At the DFT (r2SCAN) level, BiCaNa [F-43m, cubic] shows a volume of 35 Å³/atom.
According to DFT (r2SCAN), VBiCs2O6 [P2_1/m, monoclinic] has a volume of 22 Å³/atom.
At the DFT-PBEsol level, HgPbS2 [C2/m, monoclinic] shows a volume of 24 Å³/atom.
According to r2SCAN+rVV10, ZrLu2S5 [C2/c, monoclinic] has a volume of 23 Å³/atom.
At the DFT (r2SCAN) level, In2S3 (indium sulphide) [I4_1/amd, tetragonal] shows a volume of 24 Å³/atom. Experimentally, it has a volume of 23.49 Å³/atom (293 K, diffraction).
At the DFT (r2SCAN) level, Ba3AuSn33 [R3m] shows a volume of 38 Å³/atom.
At the B3LYP level, Li2Ti3Pd2AuInAl2 [Imm2] shows a volume of 16 Å³/atom.
According to DFT (r2SCAN), LuMgHf2N4 [I-4m2] has a volume of 12 Å³/atom.
At the HSE06+D3 level, GaHg2AgSe4 [I-42m, tetragonal] shows a volume of 26 Å³/atom.
According to DFT-PBEsol, Zr2N [P42/mnm] has a volume of 16 Å³/atom.
According to DFT (r2SCAN), BeAu2 [I4/mmm, tetragonal] has a volume of 14 Å³/atom.
At the DFT (r2SCAN) level, ordered Rb0.5K0.5AlO2 [Pbca, orthorhombic] shows a volume of 15 Å³/atom.
According to r2SCAN+rVV10, BaTiWO6 [Pmc21] has a volume of 13 Å³/atom.
According to DFT (r2SCAN), Re2W2PbO12 [Fmmm, orthorhombic] has a volume of 13 Å³/atom.
According to HSE06+D3, GaSeCl [Pnnm, orthorhombic] has a volume of 25 Å³/atom.
According to r2SCAN+rVV10, Nb6Mg3O11 [P-3m1, trigonal] has a volume of 12 Å³/atom. Experimentally, it has a volume of 11.80 Å³/atom (diffraction).
At the r2SCAN+rVV10 level, GaEr [Cmcm, orthorhombic] shows a volume of 23 Å³/atom.
At the DFT (r2SCAN) level, Zn3Zr3N [Fd-3m, cubic] shows a volume of 16 Å³/atom.
At the rev-vdW-DF2 level, Mg2LiSbP [Cmcm, orthorhombic] shows a volume of 23 Å³/atom.
At the r2SCAN+U+rVV10 level, WMoF6 [R-3] shows a volume of 14 Å³/atom.
At the hybrid DFT (HSE06) level, ordered Ga0.75Al0.25N [P-43m, cubic] shows a volume of 11 Å³/atom.
At the DFT (r2SCAN) level, TaHf2O2N3 [Cmcm, orthorhombic] shows a volume of 13 Å³/atom.
According to r2SCAN+rVV10, HgCdAs4 [F222] has a volume of 25 Å³/atom.
According to r2SCAN+rVV10, PrNaGeTeS2 [P3m1, trigonal] has a volume of 26 Å³/atom.
According to r2SCAN+rVV10, Sr14Ge11N6 [Pmmn] has a volume of 24 Å³/atom.
At the BEEF-vdW level, AlTiTaO6 [P42nm] shows a volume of 11 Å³/atom.
According to DFT (r2SCAN), Ga6Ir4OsGe2 [I4_122, tetragonal] has a volume of 15 Å³/atom.
At the DFT (r2SCAN) level, La8Ti2Nb2W12O51 [P-3] shows a volume of 13 Å³/atom.
According to DFT (r2SCAN), AgCuMgGeTe4 [I-4] has a volume of 30 Å³/atom.
At the DFT (r2SCAN) level, GaGeNbO6 [I-4] shows a volume of 10 Å³/atom.
At the r2SCAN+rVV10 level, NdAsSe [Pnma, orthorhombic] shows a volume of 24 Å³/atom.
At the DFT (r2SCAN) level, BaSiBr [I-4] shows a volume of 39 Å³/atom.